DFT results

r²SCAN, at 300 K with vibrations run on MnCrSi2 [P2_1] finished: phonon-corrected volume V at 300 K from the r2SCAN meta-GGA = 12.02 Å3/atom
r²SCAN, at 300 K with vibrations run on CoFe7 [Im-3m] finished: phonon-corrected volume V at 300 K from the r2SCAN meta-GGA = 11.68 Å3/atom
r²SCAN, at 300 K with vibrations run on spinel Cr2ZnO4 finished: phonon-corrected volume V at 300 K from the r2SCAN meta-GGA = 10.36 Å3/atom; vs observed: volume 10.32 Å³/atom (298 K, diffraction)
r²SCAN, at 300 K with vibrations run on Cr4SiS8 [F-43m] finished: phonon-corrected volume V at 300 K from the r2SCAN meta-GGA = 18.25 Å3/atom
r²SCAN+rVV10, at 300 K with vibrations run on AlCuTeSe [Cc] finished: phonon-corrected volume V at 300 K from the r2SCAN meta-GGA = 24.29 Å3/atom
r²SCAN, at 300 K with vibrations run on InCo2Nd2 [Cmmm] finished: phonon-corrected volume V at 300 K from the r2SCAN meta-GGA = 23.05 Å3/atom
r²SCAN, at 300 K with vibrations run on Mn2BaP2 [I4/mmm] finished: phonon-corrected volume V at 300 K from the r2SCAN meta-GGA = 21.64 Å3/atom; vs observed: volume 21.29 Å³/atom (diffraction)
r²SCAN, at 300 K with vibrations run on ZnCu2Ni [P4/mmm] finished: phonon-corrected volume V at 300 K from the r2SCAN meta-GGA = 11.67 Å3/atom; vs observed: volume 12.01 Å³/atom (diffraction)
r²SCAN, at 300 K with vibrations run on Sc2HfN3 [I4/mmm] finished: phonon-corrected volume V at 300 K from the r2SCAN meta-GGA = 11.51 Å3/atom
r²SCAN, at 300 K with vibrations run on Co3Ni7 [C2/m] finished: phonon-corrected volume V at 300 K from the r2SCAN meta-GGA = 10.71 Å3/atom
r²SCAN, at 300 K with vibrations run on WNi6Al [P4/mmm] finished: phonon-corrected volume V at 300 K from the r2SCAN meta-GGA = 11.47 Å3/atom
r²SCAN, at 300 K with vibrations run on Mg2Co5B4 [Pbam] finished: phonon-corrected volume V at 300 K from the r2SCAN meta-GGA = 9.51 Å3/atom
r²SCAN, at 300 K with vibrations run on SnCr4S8 [F-43m] finished: phonon-corrected volume V at 300 K from the r2SCAN meta-GGA = 19.87 Å3/atom
r²SCAN, at 300 K with vibrations run on SnInCuSe4 [I-4] finished: phonon-corrected volume V at 300 K from the r2SCAN meta-GGA = 27.36 Å3/atom
r²SCAN, at 300 K with vibrations run on Fe2CrAs6 [P2/m] finished: phonon-corrected volume V at 300 K from the r2SCAN meta-GGA = 16.22 Å3/atom
r²SCAN, at 300 K with vibrations run on AlFe3H [Pm-3m] finished: phonon-corrected volume V at 300 K from the r2SCAN meta-GGA = 10.33 Å3/atom
r²SCAN+rVV10, at 300 K with vibrations run on NaSbTe2 [R-3m] finished: phonon-corrected volume V at 300 K from the r2SCAN meta-GGA = 31.68 Å3/atom
r²SCAN, at 300 K with vibrations run on La3Al11 [Immm] finished: phonon-corrected volume V at 300 K from the r2SCAN meta-GGA = 21.30 Å3/atom
r²SCAN, at 300 K with vibrations run on Zr2Hf3Si4 [P2_1/c] finished: phonon-corrected volume V at 300 K from the r2SCAN meta-GGA = 18.12 Å3/atom
r²SCAN, at 300 K with vibrations run on ordered NiGe0.125Si0.875 [P-1] finished: phonon-corrected volume V at 300 K from the r2SCAN meta-GGA = 12.21 Å3/atom
r²SCAN, at 300 K with vibrations run on Co2ZrAl [Fm-3m] finished: phonon-corrected volume V at 300 K from the r2SCAN meta-GGA = 14.18 Å3/atom
r²SCAN+rVV10, at 300 K with vibrations run on wurtzite MgTe [P6_3mc] finished: phonon-corrected volume V at 300 K from the r2SCAN meta-GGA = 33.63 Å3/atom; vs observed: volume 33.00 Å³/atom (diffraction)
r²SCAN, at 300 K with vibrations run on InCu2BSe4 [I-4] finished: phonon-corrected volume V at 300 K from the r2SCAN meta-GGA = 20.83 Å3/atom
r²SCAN, at 300 K with vibrations run on EuGaSn [P63/mmc] finished: phonon-corrected volume V at 300 K from the r2SCAN meta-GGA = 27.13 Å3/atom; vs observed: volume 26.69 Å³/atom (292 K, diffraction)
r²SCAN, at 300 K with vibrations run on In4AsP3 [Amm2] finished: phonon-corrected volume V at 300 K from the r2SCAN meta-GGA = 26.58 Å3/atom
r²SCAN, at 300 K with vibrations run on Hf2Ba3O7 [I4/mmm] finished: phonon-corrected volume V at 300 K from the r2SCAN meta-GGA = 15.99 Å3/atom
r²SCAN, at 300 K with vibrations run on Al5Bi3O12 [Ia-3d] finished: phonon-corrected volume V at 300 K from the r2SCAN meta-GGA = 11.71 Å3/atom
r²SCAN, at 300 K with vibrations run on Nd3PS3 [R3c] finished: phonon-corrected volume V at 300 K from the r2SCAN meta-GGA = 23.34 Å3/atom
r²SCAN, at 300 K with vibrations run on Hf2Si [I4/mcm] finished: phonon-corrected volume V at 300 K from the r2SCAN meta-GGA = 18.66 Å3/atom
r²SCAN, at 300 K with vibrations run on YNiSi3 [Cmmm] finished: phonon-corrected volume V at 300 K from the r2SCAN meta-GGA = 16.42 Å3/atom; vs observed: YNiSi3 (Amm2): volume 16.59 Å³/atom (diffraction)
r²SCAN, at 300 K with vibrations run on Ni7Y2 [R-3m] finished: phonon-corrected volume V at 300 K from the r2SCAN meta-GGA = 13.97 Å3/atom
r²SCAN, at 300 K with vibrations run on VAs [Cmcm] finished: phonon-corrected volume V at 300 K from the r2SCAN meta-GGA = 16.55 Å3/atom